DFT results

PBE run on Ti2SiPb (space group P-6m2) finished: density of states within about 0.2 eV of the Fermi level = 0.592 states/eV per atom
PBEsol run on HfZr2O6 (space group C2), -2.4% uniaxial strain along [100] finished: mean electron mass = 0.64 m_e
rigid-ion Morse (force field) run on titania(B) (space group C2/m) (remark: doubtful: it relaxed to a cell whose proportions differ from the given one's by over 8%) finished: volume = 12.3 Å³/atom; vs expt.: TiO2 (P42/mnm): volume 10.38 Å³/atom (diffraction)
PBEsol run on Hf3TiO8 (space group P-4m2) finished: lowest optical phonon at the zone centre (negative if imaginary) = -162.2 cm⁻¹, mean electronic relative permittivity = 5.963, long-wavelength refractive index (mean over directions) = 2.442, birefringence (extraordinary less ordinary index) = -0.220
PBE run on bismuth manganite (space group R3m), (11-20) in-plane biaxial strain of -2% finished: density of states within about 0.2 eV of the Fermi level = 0.130 states/eV per atom, spin polarisation near the Fermi level = 99.13 %, largest spin moment on one atom = 3.664 μB, energy relative to the unstrained cell = 6.294 meV/atom, mean in-plane stress, positive in tension = -3.731 GPa; vs expt.: unstrained BiMnO3 (monoclinic perovskite, C2): ordered moment 3.2 μB (for Mn, 20 K, neutron powder diffraction)
PBE run on HfSi3C2Ge2 (space group P3m1), at a pressure of 16 GPa finished: calculated band gap = 0.00 eV
HSE06@PBE run on Ta3SbO10 (space group Pm) finished: calculated smallest direct gap = 3.183 eV
LDA run on ordered BaZr0.5Ti0.5O3 (space group P4mm) (remark: without LO-TO splitting) finished: top optical phonon = 717 cm-1
PBE0@PBE run on Si2CGe (space group I-42d), -1% biaxial strain in the (001) plane finished: calculated smallest direct gap = 1.833 eV
PBEsol0 run on AgCu3O2 (space group Cmce), under uniaxial strain of +2% in the [100] direction finished: calculated smallest direct gap = 2.606 eV
PET-MAD-S 1.6+D3(BJ) (machine-learned potential) run on ordered BiSbSe1.5Te1.5 (space group Pm), (001) in-plane biaxial strain of -1.5% finished: volume = 30.6 Å³/atom
PBE run on nitratine (NaNO3) (space group R-3c) finished: static permittivity = 5.6; vs expt.: static permittivity 5.2 (293 K)
r2SCAN+D3(BJ)-ATM run on ordered AlTa0.5Nb0.5O4 (space group Cm), (001) in-plane biaxial strain of +3.6% finished: energy relative to the unstrained cell = 35.77 meV/atom, mean in-plane stress, positive in tension = 12.57 GPa
PET-MAD-S 1.6 (machine-learned potential) run on SiGe (space group R3m), +0.5% biaxial strain in the (0001) plane finished: lowest optical phonon at the zone centre (negative if imaginary) = 99.50 cm⁻¹
PBEsol run on ordered In0.25Ga0.25Al0.5P (space group P3m1), (0001) in-plane biaxial strain of +3% finished: volume = 22.5 Å³/atom
LDA run on tungsten phosphide (space group I4_1md) finished: density = 12.59 g/cm³, mean distance to the nearest neighbour = 2.440 Å, lattice constant a = 3.199 Å, lattice constant c = 11.07 Å, mean distance from the W site to its 6 nearest neighbours = 2.443 Å; vs expt.: WP (Pnma): density 12.4 g/cm³
PBE run on cubic perovskite LAO, (111) in-plane biaxial strain of +3% finished: lowest optical phonon at the zone centre (negative if imaginary) = 71.33 cm⁻¹
PBE+D3 run on BaGaGeH (space group P3m1) finished: lowest optical phonon at the zone centre (negative if imaginary) = 95.71 cm⁻¹
LDA run on MnCl3, sheet, on the lattice of TiCl3 finished: largest spin moment on one atom = 3.514 μB
CHGNet 0.3.0 (machine-learned potential) run on AlBN2 (space group Cm) finished: volume = 8.8 Å³/atom
PET-OMat-S (machine-learned potential) run on GdYPt2Bi2 (space group R3m) finished: shear modulus (Hill average) = 41.14 GPa, Young's modulus (Hill average) = 106.1 GPa, elastic constant C11 = 139.8 GPa, elastic constant C12 = 56.46 GPa, elastic constant C13 = 55.29 GPa, elastic constant C33 = 140.7 GPa
r²SCAN run on Sr2TiRuO6 (space group P4/mmm) finished: density of states within about 0.2 eV of the Fermi level = 0.376 states/eV per atom
HSEsol run on ordered TiGe0.5Si0.5O4 (space group C2/m), with the lattice vectors of Sn2GeSiO8 finished: calculated smallest direct gap = 2.405 eV
vdW-DF-C09 run on WTaSe2Te2 (space group P-6m2), +1.6% uniaxial strain along [1-100], other dimensions held finished: calculated band gap = 0.00 eV
PBE run on YGa3O6 (space group R3), -3% biaxial strain in the (0001) plane finished: mean electron mass = 0.30 m_e
r²SCAN run on KFeCrF6 (space group Imma) finished: net moment = 0.00 μB/atom
PET-OMAD-S+D3(BJ) (machine-learned potential) run on demicheleite-(I) (bismuth sulfide iodide), under uniaxial strain of -4.5% in the [100] direction (remark: doubtful: it relaxed to a cell whose proportions differ from the given one's by over 8%) finished: energy relative to the unstrained cell = 8.196 meV/atom, uniaxial stress, positive in tension = -2.195 GPa
PET-OMat-S (machine-learned potential) run on ZnGe4S5 (space group I4/mmm) (remark: without LO-TO splitting) finished: top optical phonon = 289 cm-1
PBE run on ordered Si0.5Sn0.5 (space group Pm-3m) (remark: doubtful: it includes the strain energy of another functional's geometry) finished: energy relative to the P3m1 structure = 370.3 meV/atom
MACE-MPA-0 (machine-learned potential) run on Ti3CN2 (space group P-3m1) finished: elastic constant C44 = 204.9 GPa, Poisson's ratio (Hill average) = 0.216, longitudinal speed of sound in a polycrystal = 10.06 km/s, transverse speed of sound in a polycrystal = 6.053 km/s, elastic Debye temperature = 933.3 K
PBE+U run on Fe2MnAs2O10 (space group Fddd) finished: net moment = 0.87 μB/atom
r²SCAN run on 3C-SiC (space group F-43m) finished: calculated band gap = 1.73 eV; vs expt.: band gap 2.3 eV (β, sphalerite, 298 K)